## tetragonal N5Ti8 (P-4m2)
DFT (r2SCAN) results
E_form: -1.58 eV atom⁻¹

## orthorhombic Al10GdRu2(111) (Cmcm), 0.5 Al (out of 2 Al) termination above 2 Al, Al and Al
DFT (r2SCAN) results
vacuum work function: 4.41 eV

## Mg2ZnO3 (P-3m1), N on O's site, site 2d at 1/3 2/3 0.83
r2SCAN with HSE06 band edges results
photoluminescence linewidth at room temperature for recombination of a conduction-band electron with the defect in charge state 0: 0.67 eV

## monoclinic MnO6P2(11-1) (C2/c), O (out of P2O2) termination above P (out of PO), O (out of MnO), O, O and 2 O, from the bulk band edges
r2SCAN+U results
VBM depth below vacuum: 8.16 eV

## tetragonal BeCd3S4(110) (I-42m), S termination above 2 Cd, from the bulk band edges
DFT (r2SCAN) results
electron affinity (EA): 4.12 eV

## FeRh4Ge2 (R-3m), (01-12) surface, ending in half a plane of Fe over 2 Rh
DFT (r2SCAN) results
out-of-plane displacement of outer iron atoms (positive away from the slab centre): -0.08 Å

## Ba8In8O19 (Cm), C on O's site, site 4b at 0.28 0.39 0.22
hybrid DFT (HSE06) results
(0/+) defect level above the top of the valence band: 1.98 eV
(0/+) defect level below the bottom of the conduction band: 0.53 eV
(2-/0) defect level above the top of the valence band: 2.11 eV
(2-/0) defect level below the bottom of the conduction band: 0.40 eV

## hexagonal F3La(10-10) (P6_3cm), F termination above LaF, F and F3La, from the bulk band edges
DFT (r2SCAN) results
VBM depth below vacuum: 8.17 eV
experiment: F3La (P-3c1): ionisation energy 11.7 eV (film, ultraviolet photoemission threshold)

## groatite (CaH2Mn2NaO12P3), (110)-oriented surface, O termination above O and MnH2O
r2SCAN+U results
filled surface-state position with respect to the VB maximum: 0.14 eV
unoccupied surface-state depth (E_c − E_ss): 0.31 eV
isotropic surface stress f (tensile positive): 1.6 N/m

## cubic Al3As4In (P-43m), native As interstitial (As_i), in the growth regime where the defect forms most readily
r2SCAN with HSE06 band edges results
remark: further charges may be stable
defect formation enthalpy with the Fermi energy at midgap: 3.16 eV

## monoclinic FOY (P2_1/c), native Y interstitial (Y_i), in the growth regime where the defect forms most readily
r2SCAN with HSE06 band edges results
remark: further charges may be stable
E_f(q = -3, E_F = E_VBM): 24.14 eV

## Mg3HgO4 (Cmmm), F on O's site, site 4h at 0.22 0 0.5
r2SCAN with HSE06 band edges results
(0/+) defect level below the bottom of the conduction band: 0.01 eV

## monoclinic HfO4Zr (Pc), vacancy-W pair (V_Zr–W_Hf), ordered alloy
hybrid DFT (HSE06) results
remark: the host may rearrange around W_Hf–v_Zr(+1); v_Zr(0) can rearrange into a lower defect; the host may rearrange around v_Zr(0); v_Zr can rearrange into a lower defect; a level of W_Hf–v_Zr may be missing
binding energy E_b for Fermi level at the host's own trapped hole's level (> 0 is attractive): -0.26 eV

## C-type O3Sc2, vacancy-F pair (V_O–F_O)
hybrid DFT (HSE06) results
net magnetic moment of the defect with charge +3: 0 Bohr magnetons
net magnetic moment of the defect with charge +2: 1 Bohr magnetons
net magnetic moment of the defect with charge +1: 0 Bohr magnetons
net magnetic moment of the defect with charge 0: 1 Bohr magnetons
net magnetic moment of the defect with charge -1: 0 Bohr magnetons
net magnetic moment of the defect with charge -3: 0 Bohr magnetons

## Ag2HgGeS4 (I-42m), Li on Hg's site, in the growth that favours it most
r2SCAN with HSE06 band edges results
E_f(q = +1, E_F = E_VBM): 1.01 eV
E_f(q = 0, E_F = E_VBM): 0.86 eV
E_f(q = -1, E_F = E_VBM): 0.91 eV

## stannite Cu2S4SnZn, Ni incorporated on the Sn sublattice (Ni_Sn), in the growth regime where the defect forms most readily
r2SCAN with HSE06 band edges results
E_f(q = -1, E_F = E_VBM): 1.68 eV
E_f(q = -2, E_F = E_VBM): 2.97 eV

## orthorhombic Co2CuIrZr8(001) (C222), half a plane of Zr termination above Zr
DFT (r2SCAN) results
averaged surface energy E_surf: 1.86 J/m²
average of the principal surface stresses (mean of both faces, tension positive): 1.6 N/m

## chalcopyrite As2MgSi
DFT (r2SCAN) results
E_form: -0.42 eV atom⁻¹

## SrThBr6 (Pmma), Sr on Th's site
r2SCAN+rVV10 with HSE06 band edges results
remark: further charges may be stable
photoluminescence linewidth at room temperature for recombination of a conduction-band electron with the defect in charge state -1: 0.61 eV

## Ba5Mn3O12F (P63/m), (0001) surface, ending in half a plane of Ba over 3 O
r2SCAN+U results
out-of-plane displacement of outer barium atoms (positive away from the slab centre): -0.20 Å

## monoclinic Ca2SnSrTe4(001) (P2/m), half a plane of SrSn termination above 2 Te
r2SCAN+rVV10 results
unoccupied surface-state depth (E_c − E_ss): 0.23 eV
isotropic surface stress f (tensile positive): 0.1 N/m

## argutite (GeO2), vacancy-As pair (V_Ge–As_Ge)
hybrid DFT (HSE06) results
remark: the host may rearrange around As_Ge–v_Ge(0); As_Ge–v_Ge can rearrange into a lower defect; the host may rearrange around v_Ge(-1); v_Ge can rearrange into a lower defect
binding energy E_b for As_Ge^{•} + V_Ge′ -> (As_Ge–V_Ge)^{×} (> 0 is attractive): 1.01 eV

## tetragonal Al8GdMn4(101) (I4/mmm), GdMn2Al2 termination above Al
DFT (r2SCAN) results
vacuum work function: 3.95 eV

## 1T-S2Zr, native Zr interstitial (Zr_i), in the growth regime where the defect forms most readily
r2SCAN+rVV10 with HSE06 band edges results
remark: further charges may be stable
defect formation enthalpy with the Fermi energy at midgap: -0.96 eV

## cubic C7V8 (P4_332), dilute Al solute
DFT (r2SCAN) results
remark: it replaces V
heat of solution ΔH_sol at the solubility limit: 1.07 eV
volume change of the host lattice: 0.9 Å³ per solute atom

## zinc-blende CdTe (F-43m), In on Cd's site next to a vacancy of Cd
hybrid DFT (HSE06) results
remark: shallow levels aren't counted
highest stable charge state q_max: 1 e
lowest stable charge state: -1 e

## hexagonal O9Si3SnSr (P-6c2), vacancy on the Si sublattice (V_Si)
r2SCAN with HSE06 band edges results
zero-phonon line energy E_ZPL for capture of an electron by the defect with charge 0: 3.06 eV
reorganisation energy λ for electron capture by a centre of charge 0: 3.25 eV

## hexagonal F3Y (P6_3/m), native Y interstitial (Y_i)
r2SCAN with HSE06 band edges results
PL FWHM (300 K, hole capture, initial charge +2): 0.88 eV

## hexagonal BaAl2O4 (P63), O vacancy, site 6c at 0.18 0.68 0.74
r2SCAN with HSE06 band edges results
remark: further charges may be stable
(0/2+) defect level above the top of the valence band: 3.07 eV
(0/2+) defect level below the bottom of the conduction band: 2.73 eV

## triclinic HfO4Ti (P-1), Nb incorporated on the Hf sublattice (Nb_Hf)
hybrid DFT (HSE06) results
(0/+) defect level above the top of the valence band: 3.74 eV
(0/+) defect level below the bottom of the conduction band: 1.22 eV
(-/0) defect level above the top of the valence band: 4.30 eV
(-/0) defect level below the bottom of the conduction band: 0.65 eV

## tetragonal Ir4Mn(101) (I4/m), Ir termination above Ir, Ir and Ir
DFT (r2SCAN) results
vacuum work function: 5.16 eV

## tetragonal B2Mg2NiRh5(100) (P4/mbm), Rh termination above Mg
DFT (r2SCAN) results
sphere-integrated magnetisation of the outermost nickel atoms: 1.18 Bohr magnetons